First-principles data

Tb2Rh4In3 (Cmce, orthorhombic) / r2SCAN / phonon-limited resistivity at 300 K along the best direction 58.52 μΩ cm
Ga2SiO4F2 (Pnma, orthorhombic) / r2SCAN / lattice thermal conductivity along a at 300 K by the Boltzmann equation in r2SCAN 13.10 W/(m K) / lattice thermal conductivity along b at 300 K by the Boltzmann equation in r2SCAN 11.44 W/(m K) / lattice thermal conductivity along c at 300 K by the Boltzmann equation in r2SCAN 12.14 W/(m K) / free path beyond which half of the heat is carried at 300 K by the Boltzmann equation in r2SCAN 100.6 nm / mean lattice thermal conductivity with one isotope of each element at 300 K by the Boltzmann equation in r2SCAN 12.30 W/(m K) / share of the heat-carrying phonons' scattering that is by four-phonon collisions at 300 K by the Boltzmann equation in r2SCAN 3.3 %
ordered CdSe0.75S0.25 (Pmn2_1, orthorhombic) / strained cells' stresses (r²SCAN+rVV10) / longitudinal modulus, as AMSET was given it 75 GPa
Tm5Rh4Ge10 (P4/mbm) / r2SCAN / volume 19 Å³/atom
UAl (Cmcm), (111) surface / r2SCAN / work function 3.9 eV
Rb2Cr3Te6 (C2/m, monoclinic) / Meep, on r²SCAN / wire-grid extinction ratio at 365 nm 17.3 dB / wire-grid transmittance at 365 nm 70 %
barium gallate (BaGa2O4) (P6_3, hexagonal), (10-11) surface / r2SCAN / surface energy 1.1 J/m2
Ti2Nb3Mo4(11-20) surface (P-3m1, trigonal) / r²SCAN+rVV10 / work function 4.7 eV
sodium orthoantimonate (Na3SbO4) (P2/c, monoclinic) / r2SCAN / volume 12 Å³/atom; vs lab value: volume = 12.21 Å³/atom (diffraction)
Hf2Ti2N3 (C2/m, monoclinic) / r²SCAN, for the best-conducting or the mean polarisation (remark: above a zero of ε1 at 1.29 eV that is too damped to count) / energy of the lowest plasmon for the best-conducting or the mean polarisation 16.24 eV
La(CN2)Cl (P2_1/m, monoclinic), temperature: 300, mass of: Cl, mass: 1.0 / Boltzmann equation in r²SCAN, with Cl's mass set to 1 / share of the lattice thermal conductivity that is tunnelling between modes at 300 K by the Boltzmann equation in r2SCAN, with one element's mass changed 2.62 % / share of the heat-carrying phonons' scattering that is by four-phonon collisions at 300 K by the Boltzmann equation in r2SCAN, with one element's mass changed 5.5 % / free path beyond which half of the heat is carried at 300 K by the Boltzmann equation in r2SCAN, with one element's mass changed 43.9 nm / lattice thermal conductivity along a at 300 K by the Boltzmann equation in r2SCAN, with one element's mass changed 7.80 W/(m K) / lattice thermal conductivity along b at 300 K by the Boltzmann equation in r2SCAN, with one element's mass changed 7.11 W/(m K) / lattice thermal conductivity along c at 300 K by the Boltzmann equation in r2SCAN, with one element's mass changed 4.92 W/(m K)
YAlTeO6 (P-31c) / HSE06 / theoretical least direct gap 5.76 eV / theoretical band gap with spin-orbit coupling 5.64 eV
Y2AuSe (R-3m) / r2SCAN / volume 25 Å³/atom
ZrSnF6 (Cmme, orthorhombic) / r²SCAN+rVV10 / volume 14 Å³/atom; vs lab value: ZrSnF6 (P2/c): volume = 13.83 Å³/atom (295 K, diffraction)
RbMnO2 (P-1) / r2SCAN / largest atomic moment 3.11 μB / magnetisation 0.00 T / lead of parallel spins over the best other order -83 meV per magnetic atom
CaFe2O4-type strontium yttrium oxide / r²SCAN, of the electrons alone, at long wavelengths / birefringence 0.048 / refractive index 1.963
SrP (P-62m, hexagonal) / strained cells' stresses (r²SCAN) / longitudinal modulus, as AMSET was given it 87 GPa
YAgTe2 (P-42_1m, tetragonal), temperature: 300 / PBEsol / lattice thermal conductivity along c at 300 K by the Boltzmann equation in PBEsol 1.25 W/(m K)
rhombohedral Al4C3 (R-3m) / r²SCAN+rVV10 / density 3.00 g/cm³ / energy above competing phases -228 meV/atom / cohesive energy 5.68 eV/atom; vs lab value: density = 2.99 g/cm³ (hexagonal)
Li3ZnF6 (R3, rhombohedral) / vdW-DF-cx / volume 10 Å³/atom
Re7Ni9 (I4/mmm, tetragonal) / r²SCAN+DMFT at 600 K with a fixed double counting, paramagnetic, with an assumed rate for phonons (remark: with mostly assumed scattering) / resistivity at 600 K by DMFT 31 μΩ cm / Seebeck coefficient at 600 K by DMFT -8.9 μV/K
Ga2AlP3 (I-4m2, tetragonal) / r2SCAN / energy of formation -0.6 eV/atom
Sc2Hf3N4(31-2) surface (C2/m, monoclinic) / r2SCAN / surface energy 1.5 J/m2
Sc4In2O9 (P-3c1, trigonal) / r²SCAN+rVV10 / lattice thermal conductivity along a at 300 K by the Boltzmann equation in r2SCAN 10.14 W/(m K) / lattice thermal conductivity along b at 300 K by the Boltzmann equation in r2SCAN 10.14 W/(m K) / lattice thermal conductivity along c at 300 K by the Boltzmann equation in r2SCAN 10.70 W/(m K) / free path beyond which half of the heat is carried at 300 K by the Boltzmann equation in r2SCAN 101.4 nm / mean lattice thermal conductivity with one isotope of each element at 300 K by the Boltzmann equation in r2SCAN 10.38 W/(m K) / share of the heat-carrying phonons' scattering that is by four-phonon collisions at 300 K by the Boltzmann equation in r2SCAN 3.5 %
ordered ZnSnSb1.5P0.5 (C2, monoclinic) / r2SCAN / density 5.47 g/cm³ / energy above competing phases 22 meV/atom / cohesive energy 2.69 eV/atom
Y4Ni3Ir (Pmm2, orthorhombic) / r2SCAN / spin polarisation of the current, negative for the minority spin 0.00 % / lowest plasma frequency of any direction 2.38 eV / highest plasma frequency of any direction 4.22 eV / resistivity times mean free path 15.3 10⁻¹⁶ Ω m² / resistivity times mean free path, along the best axis 11.6 10⁻¹⁶ Ω m² / resistivity times mean free path, along the worst axis 33.8 10⁻¹⁶ Ω m²
wolframite-type magnesium tungstate / HSE06 / theoretical least direct gap 4.93 eV / theoretical band gap with spin-orbit coupling 4.85 eV; vs lab value: band gap = 4.06 eV (wolframite, monoclinic), band gap = 4.95 eV (77 K, excitation threshold of thermally stimulated luminescence)
zinc-blende CdS (F-43m) / a fit to the RPA's screening (on r²SCAN's bands) / inverse range of the screening 1.22 Å⁻¹
LaCu2In2 (P2_1/m, monoclinic), spin-unpolarized / r²SCAN+rVV10 / density 7.76 g/cm³ / cohesive energy 3.93 eV/atom / states at Fermi level 0.63 per eV per atom
Hf4N3 (R3m, rhombohedral) / Meep, on r²SCAN / wire-grid extinction ratio at 365 nm 17.9 dB / wire-grid transmittance at 365 nm 64 %
Dy2CO (R-3m, rhombohedral) / r²SCAN, with independent particles / film's extinction coefficient k at 193 nm 1.21 / film's refractive index n at 193 nm 2.35
chalcopyrite MgSiAs2 (I-42d) / r²SCAN, quasi-harmonic to first order / mean linear thermal expansion at 300 K by r2SCAN 5.0 10⁻⁶/K / mean linear thermal expansion from 300 to 1000 K by r2SCAN 5.8 10⁻⁶/K / mean Grüneisen parameter at 300 K by r2SCAN 0.61 / thermal pressure coefficient at 300 K by r2SCAN 0.95 MPa/K / thermal expansion along a at 300 K by r2SCAN 8.9 10⁻⁶/K / thermal expansion along b at 300 K by r2SCAN 8.9 10⁻⁶/K